{"formula": "Bi3Ga5O12", "sg": "P2", "xc": "HSE06 hybrid DFT", "calculated Eg [eV]": 2.98}
{"formula": "NbCl4", "sg": "C2/m", "xc": "G0W0 with spin-orbit coupling", "calculated Eg [eV]": 2.55}
{"formula": "HgZn2BeO4", "sg": "Pmn21", "xc": "HSE06 hybrid DFT", "calculated Eg [eV]": 2.04}
{"formula": "wurtzite magnesium selenide", "sg": "P6₃mc", "xc": "HSE06+D3", "calculated Eg [eV]": 3.81, "experiment": "MgSe (zinc blende, F-43m): band gap 4.05 eV (300 K)"}
{"formula": "orthorhombic Ga₈Ge", "sg": "Fmmm", "xc": "r2SCAN meta-GGA", "calculated Eg [eV]": 0.00}
{"formula": "CsTh2Te3", "sg": "P63/mmc", "xc": "r2SCAN meta-GGA", "calculated Eg [eV]": 0.00}
{"formula": "hexagonal V₇Ge₄", "sg": "P6₃/mmc", "xc": "r2SCAN meta-GGA", "calculated Eg [eV]": 0.00}
{"formula": "AlSI", "sg": "Pca21", "xc": "HSE06+D3", "calculated Eg [eV]": 3.97}
{"formula": "elpasolite K₂NaCrF₆", "xc": "r2SCAN+U", "calculated Eg [eV]": 4.15}
{"formula": "tetragonal AuAl₇F₂₄", "sg": "I4/m", "xc": "r2SCAN0", "calculated Eg [eV]": 3.68}
{"formula": "trigonal Cs₂NiC₂", "sg": "P-3m1", "xc": "HSE06 hybrid DFT", "calculated Eg [eV]": 1.28}
{"formula": "rhombohedral Al₂OSe₂", "sg": "R-3m", "xc": "rev-vdW-DF2", "calculated Eg [eV]": 3.15}
{"formula": "triclinic cadmium metasilicate", "sg": "P-1", "xc": "HSE06 hybrid DFT", "calculated Eg [eV]": 4.43, "experiment": "CdSiO3 (P21/c): band gap 5.1 eV (powder, 10 K, synchrotron UV-VUV luminescence excitation edge)"}
{"formula": "InGa2AlO6", "sg": "P21/m", "xc": "HSE06 hybrid DFT", "calculated Eg [eV]": 4.09}
{"formula": "Ni2Cu3Bi", "sg": "P4/nmm", "xc": "r2SCAN meta-GGA", "calculated Eg [eV]": 0.00}
{"formula": "triclinic Zn₉In(CN₂)₁₀", "sg": "P1", "xc": "r2SCAN meta-GGA", "calculated Eg [eV]": 2.51}
{"formula": "orthorhombic Gd₇HfV₇SiO₃₂", "sg": "Fmm2", "xc": "HSE06 hybrid DFT", "calculated Eg [eV]": 3.08}
{"formula": "α-gallia", "sg": "R-3c", "xc": "HSE06 hybrid DFT", "calculated Eg [eV]": 4.62, "experiment": "band gap 5.1 eV (α, corundum)"}
{"formula": "triclinic SrLa₁₂Sn₂TcO₂₄", "sg": "P1", "xc": "HSE06 hybrid DFT", "calculated Eg [eV]": 2.95}
{"formula": "hexagonal ordered Rb₀.₅K₀.₅Se", "sg": "P-62m", "xc": "HSE06 hybrid DFT", "calculated Eg [eV]": 1.85}
{"formula": "CsKAl6O4N4", "sg": "C222", "xc": "HSE06 hybrid DFT", "calculated Eg [eV]": 5.15}
{"formula": "SrTaO2N", "sg": "Cmcm", "xc": "HSE06 hybrid DFT", "calculated Eg [eV]": 1.96, "experiment": "SrTaO2N (alloy, I4/mcm): band gap 2.11 eV"}
{"formula": "tetragonal Cs₃ICl₂", "sg": "P4/mmm", "xc": "evGW0", "calculated Eg [eV]": 6.72}
{"formula": "trigonal Mn₃H₄As₂O₈", "sg": "P-3", "xc": "r2SCAN+U+rVV10", "calculated Eg [eV]": 1.94}
{"formula": "hexagonal Ti₃Ir₂AlB₄", "sg": "P6₃/mmc", "xc": "r2SCAN meta-GGA", "calculated Eg [eV]": 0.00}
{"formula": "La4Mn3O12", "sg": "C2/m", "xc": "HSE06 hybrid DFT", "calculated Eg [eV]": 3.54}
{"formula": "triclinic Zn₁₉Sn(CN₂)₂₀", "sg": "P1", "xc": "HSE06 hybrid DFT", "calculated Eg [eV]": 4.10}
{"formula": "MgNiZrTi3O10", "sg": "P2/m", "xc": "HSE06 hybrid DFT", "calculated Eg [eV]": 3.54}
{"formula": "rhombohedral erbium oxide fluoride", "sg": "R-3m", "xc": "HSE06 hybrid DFT", "remark": "4f levels left out", "calculated Eg [eV]": 6.87}
{"formula": "Nd8PoO3(AsO4)7F", "sg": "P1", "xc": "r2SCAN meta-GGA", "remark": "4f levels left out", "calculated Eg [eV]": 4.50}
{"formula": "monoclinic Pd₆CuTe", "sg": "C2/m", "xc": "r2SCAN meta-GGA", "calculated Eg [eV]": 0.00}
{"formula": "monoclinic Rb₄SrGd₂ThO₈", "sg": "C2/m", "xc": "HSE06 hybrid DFT", "calculated Eg [eV]": 4.89}